1. MnP-type NiSi [Pnma], at 6 GPa: PBEsol volume 11 Å³ per atom [measured: NiSi (Pnma) at ambient pressure: volume 12.15 Å³/atom (diffraction)]
2. InGa4N2Sb3 [R3m]: PET-OMat-S (machine-learned potential) (remark: without LO-TO splitting) top optical phonon 539 cm⁻¹
3. ordered Sn0.5Ge0.5 [Imm2]: PBE energy of formation 0.1 eV per atom
4. Ge4S5Te2Se, 2D sheet: PBEsol (remark: doubtful) work function 5.2 eV
5. Zn2HfSnO6 [P21/c]: PBEsol volume 11 Å³ per atom
6. ordered WS1.5Se0.5, 2D sheet, +3% biaxial strain in its plane: TPSS (remark: doubtful) ionization potential 5.3 eV
7. CaMgOS [Cm]: BLYP (remark: doubtful: the cells may differ in a second way, such as a distortion that only some of them made, so their differences needn't come from the stated change) energy relative to the R3m order -74.38 meV/atom
8. Pb2ZrTiO6 [Pmm2], +1.5% biaxial strain in the (010) plane, other dimensions held: LDA calculated band gap 2.2 eV
9. Li2Fe2TeO6 [C2/m]: PBE+U net moment 0.0 μB per atom
10. ScCu2InO4 [C2/m], -3% biaxial strain in the (001) plane, other dimensions held: GLLB-SC (remark: doubtful) hole mass (harmonic mean over directions) 2.607 m_e
11. GaAlO3 [R3], +3% biaxial strain in the (0001) plane: PBEsol mean electron mass 0.31 electron masses
12. FeMg3S8 [R-3]: MACE-MPA-0 (machine-learned potential) energy of formation -0.7 eV per atom
13. InTe [P-6m2]: MACE-MPA-0+D3(BJ) (machine-learned potential) energy of formation -0.3 eV per atom [measured: InTe (I4/mcm): formation enthalpy -17.2 kcal/mol (298 K)]
14. Al3AsSb2 [Imm2], -1% biaxial strain in the (001) plane: PBE (remark: without LO-TO splitting) top optical phonon 337 cm⁻¹
15. ordered Nb0.5Ta0.5N [P-6m2], -1.5% biaxial strain in the (0001) plane: PBE calculated band gap 0.0 eV
16. PbGeO2 [P4/nmm]: HSE06@PBE calculated smallest direct gap 2.402 eV
17. MnFe2Pt4Ni5 [Pmm2], +1.5% uniaxial strain along [100]: PBEsol volume 12 Å³ per atom
18. Li4Au3Cu3Ge2 [Cm]: PBE lattice constant a 8.625 Å, lattice constant b 5.455 Å, lattice constant c 9.151 Å, density 7.870 g/cm³, mean distance to the nearest neighbour 2.626 Å, β of the conventional cell 110.7 °
19. Pb2SbBr [P3m1]: r²SCAN mean electron mass 0.40 electron masses
20. InP3O9 [Cc], -1.5% biaxial strain in the (001) plane: HSE06@PBE calculated smallest direct gap 6.727 eV
21. Ti3CN2 [P-3m1]: MACE-MPA-0 (machine-learned potential) elastic constant C44 209.1 GPa, Poisson's ratio (Hill average) 0.213, longitudinal speed of sound in a polycrystal 10.11 km/s, transverse speed of sound in a polycrystal 6.106 km/s, elastic Debye temperature 940.6 K
22. CuWN2 [P63/mmc]: PBEsol (remark: doubtful) density of states within about 0.2 eV of the Fermi level 0.624 states/eV per atom
23. ordered W0.5Mo0.5O3 [Pm], +2% biaxial strain in the (001) plane, other dimensions held: PBE0@PBE calculated band gap 3.9 eV
24. Pb3Si3C4Ge2 [P3m1], at 20 GPa: PBE volume 15 Å³ per atom